{"formula": "MnNiO2", "sg": "I41/amd", "xc": "DFT-PBE", "D_calc [g/cm³]": 6.008, "avg. NN distance r_NN [Å]": 2.112, "lattice parameter a [Å]": 4.358, "lattice constant c [Å]": 8.478, "average distance from the Ni site to its 6 nearest neighbors [Å]": 2.154}
{"formula": "BiPd", "sg": "Cmc21", "xc": "DFT-PBEsol", "lattice parameter a [Å]": 8.765, "b-axis length [Å]": 7.196, "lattice constant c [Å]": 10.59, "D_calc [g/cm³]": 12.54, "avg. NN distance r_NN [Å]": 2.850, "shortest Bi–neighbor distance in the first coordination shell [Å]": 2.845, "expt.": "a = 8.707, b = 7.203, c = 10.662 Å (diffraction, on the paper's own axes); BiPd (sobolevskite, P63/mmc): density 11.88 g/cm³ (X-ray density)"}
{"formula": "Sc3RuIr2P3", "sg": "Amm2", "case": "-2% biaxial strain in the (010) plane", "xc": "DFT (LDA)", "DOS within ~0.2 eV of E_F [states/eV per atom]": 0.519, "strain energy [meV/atom]": 14.75, "mean in-plane normal stress in the tension-positive convention [GPa]": -8.337}
{"formula": "rock-salt ZrN", "case": "+4.5% biaxial strain in the (110) plane, other dimensions held", "xc": "vdW-DF", "calculated bandgap [eV]": 0.0, "expt.": "unstrained ZrN (Fm-3m): band gap 0 eV (a metal, no gap)"}
{"formula": "Cu3Al2", "sg": "C2/m", "case": "+1% biaxial strain in the (001) plane", "xc": "DFT-PBEsol", "average volume per atom [Å^3/atom]": 13}
{"formula": "Hg2SSe", "sg": "P-4m2", "xc": "AM05", "E_f [eV per atom]": -0.4}
{"formula": "Pt4Tl2Bi3Br3", "case": "atomically thin sheet", "xc": "vdW-DF-cx", "remark": "doubtful", "conduction band minimum below the vacuum level [eV]": 3.8}
{"formula": "Pd6GeSi2", "sg": "P-62m", "case": "+3% biaxial strain in the (0001) plane", "xc": "DFT (r2SCAN)", "lattice parameter a [Å]": 6.729, "lattice constant c [Å]": 3.346, "D_calc [g/cm³]": 9.709, "avg. NN distance r_NN [Å]": 2.507, "shortest Si–neighbor distance in the first coordination shell [Å]": 2.437, "first-shell Si bond distance (max.) [Å]": 2.671}
{"formula": "GeSi2O6", "sg": "C222", "case": "-1.5% biaxial strain in the (001) plane", "xc": "DFT-PBEsol", "lattice parameter a [Å]": 5.066, "b-axis length [Å]": 8.913, "lattice constant c [Å]": 5.773, "D_calc [g/cm³]": 2.864, "avg. NN distance r_NN [Å]": 1.627, "strain along the (001) plane normal [%]": 1.841}
{"formula": "ordered Sn0.125Ge0.75Si0.125", "sg": "P3m1", "case": "-1.5% uniaxial strain along [0001]", "xc": "DFT-PBEsol", "mean ε_trans [%]": 0.274}
{"formula": "Ti2SiN4", "sg": "I-42d", "xc": "PET-OMAD-S+D3(BJ) (machine-learned potential)", "bulk modulus [GPa]": 168}
{"formula": "Mg2CeLa", "sg": "Fm-3m", "case": "+0.5% biaxial strain in the (001) plane", "xc": "r2SCAN+rVV10", "magnetization M [μB/atom]": 0.3}
{"formula": "Sc3TeSe2", "sg": "P-3m1", "xc": "PBE+D3(BJ)", "D_calc [g/cm³]": 4.982, "avg. NN distance r_NN [Å]": 2.688, "lattice parameter a [Å]": 3.855, "lattice constant c [Å]": 21.78, "average distance from the Sc site to its 6 nearest neighbors [Å]": 2.860}
{"formula": "La2CdSi", "sg": "Amm2", "xc": "PET-OMAD-S (machine-learned potential)", "average volume per atom [Å^3/atom]": 28}
{"formula": "NbW2ReS8", "sg": "Pmm2", "case": "+0.8% uniaxial strain along [001]", "xc": "HSE06@PBE", "calculated bandgap [eV]": 1.1}
{"formula": "CaCuV4O12", "sg": "P-1", "case": "-1.5% biaxial strain in the (001) plane", "xc": "DFT-PBE", "max. atomic spin moment m_s [μ_B]": 0.587, "strain energy [meV/atom]": 1.817, "mean in-plane normal stress in the tension-positive convention [GPa]": -1.080}
{"formula": "ordered Sn0.125Ge0.625Si0.25", "sg": "P3m1", "case": "-0.5% uniaxial strain along [0001]", "xc": "r2SCAN+D3(BJ)", "DOS within ~0.2 eV of E_F [states/eV per atom]": 0.055, "strain energy [meV/atom]": 0.296, "tension-positive uniaxial stress [GPa]": -0.825}
{"formula": "Sc2InAlO6", "sg": "R3", "case": "+1% biaxial strain in the (0001) plane", "xc": "MACE-MPA-0 (machine-learned potential)", "average volume per atom [Å^3/atom]": 11}
{"formula": "Ga3AlSb2As2", "sg": "Cm", "xc": "SevenNet-0 (machine-learned potential)", "Debye temperature from elastic wave velocities [K]": 219.8}
{"formula": "InGaS3", "sg": "R3c", "case": "+1.5% biaxial strain in the (0001) plane", "xc": "SevenNet-l3i5+D3(BJ) (machine-learned potential)", "average volume per atom [Å^3/atom]": 21}
{"formula": "W3ZrSe8", "sg": "Pmm2", "xc": "rev-vdW-DF2", "calculated bandgap [eV]": 0.0}
{"formula": "SnPb2Si3Ge6", "sg": "P31m", "case": "-2.4% biaxial strain in the (0001) plane", "xc": "DFT (LDA)", "mean in-plane normal stress in the tension-positive convention [GPa]": -3.639}
{"formula": "β-tin Si", "sg": "I41/amd", "case": "+3% uniaxial strain along [110]", "xc": "DFT-PBE", "average volume per atom [Å^3/atom]": 15, "expt.": "unstrained Si (Fd-3m): volume 20.02 Å³/atom (298 K, diffraction)"}
{"formula": "Cs6Cl5Br", "sg": "Cmmm", "xc": "revPBE", "calculated lowest direct band-gap energy E_dir [eV]": 5.168}
{"formula": "CdZnGeO4", "sg": "Imma", "xc": "WC", "average volume per atom [Å^3/atom]": 12}
{"formula": "TlYS2", "sg": "R-3m", "xc": "DFT-PBEsol", "minimum optical phonon frequency ω_min at the Γ point (imaginary modes negative) [cm^-1]": 49.85}
{"formula": "vacancy-ordered double perovskite Cs2WCl6", "xc": "PET-MAD-S 1.6 (machine-learned potential)", "Voigt–Reuss–Hill shear modulus [GPa]": 7.68, "Young's modulus (Voigt–Reuss–Hill average) [GPa]": 19.22, "C11 [GPa]": 20.13, "C12 [GPa]": 9.27, "C44 [GPa]": 9.69, "ν_VRH": 0.252}
{"formula": "NaLaZr2O6", "sg": "Amm2", "xc": "MACE-MPA-0 (machine-learned potential)", "minimum optical phonon frequency ω_min at the Γ point (imaginary modes negative) [cm^-1]": -60.98}
{"formula": "ordered GeS0.5Se0.5", "sg": "Pmn21", "xc": "rVV10", "calculated bandgap [eV]": 1.0, "expt.": "GeS0.5Se0.5 (alloy, Pnma): band gap 1.38 eV (polarised absorption and photoreflectance)"}
{"formula": "Bi4S3Te3", "sg": "R3m", "xc": "r2SCAN+rVV10", "average volume per atom [Å^3/atom]": 30}
{"formula": "NaLaPI", "sg": "P4/mmm", "xc": "DFT-PBEsol", "remark": "doubtful: the gap is so narrow that the bands may be inverted", "hole effective mass m_h* harmonically averaged over directions [m0]": 0.202}
{"formula": "ordered Ge0.3Si0.7", "sg": "Cm", "case": "-1% biaxial strain in the (100) plane", "xc": "GFN1-xTB (tight binding)", "m_e* [m0]": 0.34}